First-principles data

Within HSE06, tetragonal Al7PSb6 in I-4m2 is found to have a volume of 27.9 A^3/atom.
monoclinic Zn4Cd3SSe6 in Cm was studied in HSE06, where its volume equals 25.0 A^3/atom.
Within HSE06+D3, SnPt2S4Se2 in P3m1 (+1.5% biaxial strain in the (0001) plane) is found to have a volume of 21.1 A^3/atom.
Measurements on Nb6Mg3O11 (P-3m1) find a volume of 11.80 Å³/atom (diffraction). trigonal Nb6Mg3O11 in P-3m1 was studied in PBEsol, where its volume equals 11.7 A^3/atom.
Within r2SCAN, rhombohedral Mg2SrP2O8 in R3m is found to have a volume of 11.1 A^3/atom.
tetragonal In5AuSc in P4/mmm was studied in HSE06, where its volume equals 23.5 A^3/atom.
Within PBEsol, monoclinic GaZr2Se4 in P2/m is found to have a volume of 25.2 A^3/atom.
Within rigid-ion Morse (force field), cubic Ti3ZnLi2O8 in P213 (+1.6% equibiaxial strain in (001)) is found to have a volume of 10.7 A^3/atom.
Experiment gives Co2P2O7 (C2/m) a volume of 11.36 Å³/atom (298 K, diffraction). Within PET-OMat-S (machine-learned potential), Co2P2O7 in C2/m is found to have a volume of 11.1 A^3/atom.
Measurements on unstrained C6H4BBrO2 (C2/c) find a volume of 12.09 Å³/atom (120 K, diffraction). Within HSE06+D3, monoclinic C6H4BBrO2 in C2/c (-0.75% equibiaxial strain in (001)) is found to have a volume of 12.0 A^3/atom.
Within r2SCAN, MoPt4 in I4/m (+2.4% biaxial strain in the (001) plane) is found to have a volume of 15.5 A^3/atom.
Within PBEsol, SiGe4 in R-3m (-2% biaxial strain in the (11-20) plane) is found to have a volume of 21.5 A^3/atom.
Within r2SCAN+SOC, tetragonal InRu5Hf4 in P4/mmm is found to have a volume of 16.8 A^3/atom.
Within HSE06, trigonal HgAsSb in P3m1 (+2% equibiaxial strain in (0001)) is found to have a volume of 27.8 A^3/atom.
cubic Cu9NTe3 in Pm-3m was studied in PET-MAD-S 1.6 (machine-learned potential), where its volume equals 15.8 A^3/atom.
tetragonal ordered Mg0.5Zn0.5Pd in P4/mmm (P4/mmm ordering, 33% unlike pairs) was studied in r2SCAN, where its volume equals 14.8 A^3/atom.
As measured, Sc (P63/mmc) has a volume of 24.97 Å³/atom (diffraction). hcp Sc in P63/mmc was studied in r2SCAN, where its volume equals 24.9 A^3/atom.
In the lab, V3O5 (C2/c) at ambient pressure shows a volume of 10.17 Å³/atom (diffraction). Within r2SCAN, high-temperature V3O5 in C2/c (at 2.5 GPa) is found to have a volume of 10.0 A^3/atom.
orthorhombic ordered MgSb0.5As1.5 in Cmc21 (under 1 GPa pressure) was studied in HSE06, where its volume equals 27.0 A^3/atom.
tetragonal SnSr2O4 in P42/ncm (+1% strain applied along the [001] axis) was studied in HSE06, where its volume equals 14.9 A^3/atom.
As measured, CrSi (P213) has a volume of 12.33 Å³/atom (diffraction). Within OFR2, CrSi in P213 is found to have a volume of 11.8 A^3/atom.
Within r2SCAN, monoclinic Al2W3Mo2Ta in C2 is found to have a volume of 15.6 A^3/atom.
monoclinic Al6GaNAs6 in Cm (-2.4% strain applied along the [100] axis) was studied in MACE-MPA-0 (machine-learned potential), where its volume equals 21.1 A^3/atom.
In the lab, SiO2 (P3221) shows a volume of 12.54 Å³/atom (diffraction). Within rev-vdW-DF2, fluorite-type SiO2 in Fm-3m is found to have a volume of 8.0 A^3/atom.